First-principles data

formula	symmetry	expt.	functional	remark	result
ZrGeO$_4$	I4$_1$/a, tetragonal	-	PET-MAD-S 1.6 (machine-learned potential)	-	shear modulus (Hill average) 95.99 GPa; Young's modulus (Hill average) 251.5 GPa; elastic constant C11 407.6 GPa; elastic constant C12 172.9 GPa; elastic constant C13 132.4 GPa; elastic constant C33 317.7 GPa
MnFe$_4$Co$_3$	Cmm2, orthorhombic	-	MACE-MPA-0 (machine-learned potential)	-	shear modulus (Hill average) 77.43 GPa; Young's modulus (Hill average) 202.1 GPa; Poisson's ratio (Hill average) 0.305; longitudinal speed of sound in a polycrystal 5.809 km/s; transverse speed of sound in a polycrystal 3.079 km/s; elastic Debye temperature 453.0 K
CoPtNiAl	Pmmm, orthorhombic	-	EAM (force field)	-	shear modulus (Hill average) 46.23 GPa; Young's modulus (Hill average) 126.4 GPa; Poisson's ratio (Hill average) 0.367; longitudinal speed of sound in a polycrystal 4.504 km/s; transverse speed of sound in a polycrystal 2.063 km/s; elastic Debye temperature 294.5 K
HgZnSe$_2$	P3m1, trigonal	-	Stillinger-Weber (force field)	-	shear modulus (Hill average) 22.51 GPa; Young's modulus (Hill average) 59.90 GPa; elastic constant C11 100.4 GPa; elastic constant C12 47.17 GPa; elastic constant C13 38.56 GPa; elastic constant C33 84.51 GPa
W$_4$Ag	I4/mmm, tetragonal	-	EAM (force field)	-	shear modulus (Hill average) 112.9 GPa; Young's modulus (Hill average) 295.6 GPa; elastic constant C11 442.4 GPa; elastic constant C12 205.3 GPa; elastic constant C13 206.6 GPa; elastic constant C33 276.6 GPa
Cs2BaTiS4	P-3m1	-	PET-OMat-S (machine-learned potential)	-	shear modulus (Hill average) 7.11 GPa; Young's modulus (Hill average) 19.70 GPa; elastic constant C11 34.21 GPa; elastic constant C12 29.63 GPa; elastic constant C13 17.77 GPa; elastic constant C33 59.35 GPa
Zn$_2$SeTe	P3m1, trigonal	-	MACE-MPA-0 (machine-learned potential)	-	shear modulus (Hill average) 21.70 GPa; Young's modulus (Hill average) 56.68 GPa; elastic constant C11 79.70 GPa; elastic constant C12 38.82 GPa; elastic constant C13 26.36 GPa; elastic constant C33 95.37 GPa
ZrMoN$_2$	P4/mmm, tetragonal	-	PET-OMAD-S (machine-learned potential)	-	shear modulus (Hill average) 127.0 GPa; Young's modulus (Hill average) 332.0 GPa; elastic constant C11 448.0 GPa; elastic constant C12 283.3 GPa; elastic constant C13 126.6 GPa; elastic constant C33 619.3 GPa
Hf$_3$ZrTi$_4$Si$_8$	Pm, monoclinic	-	PET-OMat-S (machine-learned potential)	-	shear modulus (Hill average) 90.12 GPa; Young's modulus (Hill average) 224.2 GPa
Cu$_2$ScN$_2$I	I-4m2, tetragonal	-	SevenNet-l3i5 (machine-learned potential)	-	shear modulus (Hill average) 28.65 GPa; Young's modulus (Hill average) 79.92 GPa; elastic constant C11 172.6 GPa; elastic constant C12 131.7 GPa; elastic constant C13 94.92 GPa; elastic constant C33 161.2 GPa
wurtzite CdSe	-	shear modulus 15.29 GPa (polycrystal, 295 K, from pulse-echo speeds of sound), Young's modulus 50 GPa, C11 74.6 GPa (hexagonal, 298 K, ultrasound), C12 45.2 GPa, C13 39.3 GPa (hexagonal, single crystal, constant electric field)	PBE	-	shear modulus (Hill average) 14.62 GPa; Young's modulus (Hill average) 39.58 GPa; elastic constant C11 65.84 GPa; elastic constant C12 37.84 GPa; elastic constant C13 31.22 GPa
FeIrNi	Imm2	-	MACE-MPA-0 (machine-learned potential)	not the ground state	shear modulus (Hill average) 105.0 GPa; Young's modulus (Hill average) 273.2 GPa; Poisson's ratio (Hill average) 0.301; longitudinal speed of sound in a polycrystal 5.216 km/s; transverse speed of sound in a polycrystal 2.783 km/s; elastic Debye temperature 398.6 K